DFT results

Crystal; Symmetry; Case; Functional; Volume per atom [Å3/atom]; measured
ZnCu3Te4; #121; -; r2SCAN+rVV10; 25.3; -
MgVO3; Imma; -; r2SCAN+U; 10.9; MgVO3 (Cmmm): volume = 13.88 Å³/atom (diffraction)
La2Sr3As4; #62; -; r²SCAN; 32.1; -
Au3Mn2Si; #227; -; r²SCAN; 15.7; -
SnCr2Te5; #63; -; r2SCAN+rVV10; 26.7; -
LaGaO2; Cmcm; no spin; r²SCAN; 17.9; -
Mg3Sr2S5; #166; -; r²SCAN; 21.3; -
HfNa2S3; #15; -; HSE06; 20.9; -
Pd2HfO6; Pnnm; -; r²SCAN; 11.3; -
In2Ge3Sb2; #44; -; r2SCAN+rVV10; 29.3; -
BaMoAgP3; P-1; -; r²SCAN; 20.6; -
Fe2Cu20O13; #166; -; r2SCAN+U; 12.5; -